First-principles data

1. O4 Ta1 Y1 (Cmmm): MACE-MPA-0 (machine-learned potential) V/N 13.6 Å³/atom; vs measured: O4 Ta1 Y1 (P2/c): volume 12.22 Å³/atom (diffraction)
2. ordered Hf0.5Ti0.5Se2, free-standing 2D crystal: GGA-PBE cell length a 3.662 angstrom, unit-cell edge length b 6.343 angstrom, average nearest-neighbor distance 2.605 angstrom, z_max − z_min of the atomic positions 3.172 angstrom, min. Hf–1NN distance 2.665 angstrom, maximum first-shell Hf–neighbour separation r_max 2.668 angstrom